DFT results

## ScNiCu in Cmcm
HSE06 results
remark: doubtful: it includes the strain energy of another functional's geometry
formation energy: -0.36 eV per atom

## Ni2ZrGe2 in I4/mmm, (100) surface, 7.6 Å film
HSE12s results
calculated band gap: 0.00 eV

## Sn2LiNaBr6 in R3, No. 146
HSE06 results
calculated widest gap near the Fermi level: 3.591 eV
calculated gap between filled and empty levels: 3.591 eV

## Co3Fe2Mn in Cmmm, No. 65, (0 1 0)-oriented surface, d_slab = 6.0 Å
SOGGA results
density of states within about 0.2 eV of the Fermi level: 1.127 states/eV per atom
spin polarisation near the Fermi level: -23.52 %
largest spin moment on one atom: 2.752 μB

## Zr2HfAl4C6 in R-3m, No. 166, (0001)-oriented surface, d_slab = 16.3 Å
r2SCAN+SOC results
remark: doubtful
work function: 4.28 eV

## Rh6Ta7 in R-3m, No. 166, (10-11)-oriented surface, d_slab = 13.3 Å
r²SCAN results
density of states within about 0.2 eV of the Fermi level: 0.992 states/eV per atom

## NbPbF6 in Fm-3m, No. 225
BEEF-vdW results
density of states within about 0.4 eV of the Fermi level: 1.027 states/eV per atom

## ReSTe in P-1, No. 2, two-dimensional structure, 3 monolayers
r2SCAN+D3(BJ) results
ionization energy: 5.14 eV

## GaAu in P6_3/mmc, No. 194, (11-20)-oriented surface, d_slab = 5.8 Å
r2SCAN+SOC results
calculated band gap: 0.00 eV
experiment: bulk GaAu (B31, Pnma): band gap = 0 eV (a metal, no gap)

## GaInHf4N2 in P-6m2, No. 187, (11-20)-oriented surface, d_slab = 6.4 Å
r²SCAN results
work function: 3.38 eV

## CuLa3 in P4/mmm, No. 123, (1 1 0)-oriented surface, d_slab = 7.7 Å
SevenNet-l3i5 (machine-learned potential) results
surface energy: 0.43 J/m²

## MgSr2Sb2 in Cmc2_1, No. 36, (0 1 0)-oriented surface, d_slab = 8.8 Å
HSE06 results
electron affinity: 2.05 eV

## Cu3Ag2Co3 in Cm, No. 8, neutral copper-on-cobalt antisite (CuCo) (next to 2 Ag, 4 Co and 6 Cu), 24-atom simulation cell, with respect to the elemental phases
HSE06 results
remark: doubtful: it includes the strain energy of another functional's geometry
formation energy: -0.68 eV

## OsTaSb, (110) thin film, ca. 13 Å thick, in the ordered crystal's own setting
PBEsol results
lattice constant a: 4.360 Å
lattice constant b: 6.166 Å
mean distance to the nearest neighbour: 2.606 Å
height between the outermost atoms: 11.36 Å

## La3Ba3As2PSe3 in Cm, No. 8
HSE06 results
density: 5.297 g/cm³
mean distance to the nearest neighbour: 3.103 Å
lattice constant a: 7.753 Å
lattice constant b: 13.43 Å
lattice constant c: 7.938 Å
β of the conventional cell: 109.0 °

## Ti4Si5Ge3 in Cm, No. 8
r²SCAN results
shear modulus (Hill average): 101.7 GPa
Young's modulus (Hill average): 241.0 GPa
energy of mixing from TiSi2 and TiGe2 in the Cmcm structure: 18.20 meV/atom
Poisson's ratio (Hill average): 0.185
longitudinal speed of sound in a polycrystal: 7.176 km/s
transverse speed of sound in a polycrystal: 4.460 km/s

## InNaGe in F-43m, No. 216
r²SCAN results
density of states within about 0.4 eV of the Fermi level: 0.064 states/eV per atom

## post-perovskite calcium stannate, (1 1 0)-oriented surface, d_slab = 12.0 Å
r²SCAN results
electron affinity: 3.64 eV

## Zr3GeO in Cmcm, No. 63, (1 0 0)-oriented surface, d_slab = 3.5 Å
PBEsol results
work function: 3.41 eV

## BaSrAl4 in F-43m, neutral Sr-on-Ba antisite, 24-atom cell
r²SCAN results
mean outward shift of the defect site's first shell of neighbours: -0.028 Å
largest shift of a host atom: 0.046 Å

## Ta3Ba2NaO9 in P-3m1, No. 164, neutral native barium interstitial (Ba_i), cell size N_atoms = 30
PBEsol results
density of states within about 0.4 eV of the Fermi level: 0.210 states/eV per atom

## CuCNS in P63mc, Na substituting for Cu, 1 in 8
r²SCAN results
calculated widest gap near the Fermi level: 2.416 eV
calculated gap between filled and empty levels: 2.416 eV
experiment: undoped CuCNS (P63mc): band gap = 3.6 eV

## Rh5Fe4Mg in P4/mmm, No. 123, (1 1 0)-oriented surface, d_slab = 8.4 Å
HSE03 results
work function: 4.54 eV

## In3Ga3Al2P8 in P222, Zn substituting for Al, 1 in 4
r²SCAN results
lattice constant a: 5.591 Å
lattice constant b: 5.617 Å
lattice constant c: 11.32 Å
mean distance from the doped site to its 4 nearest neighbours: 2.383 Å
change in volume per atom: -0.218 %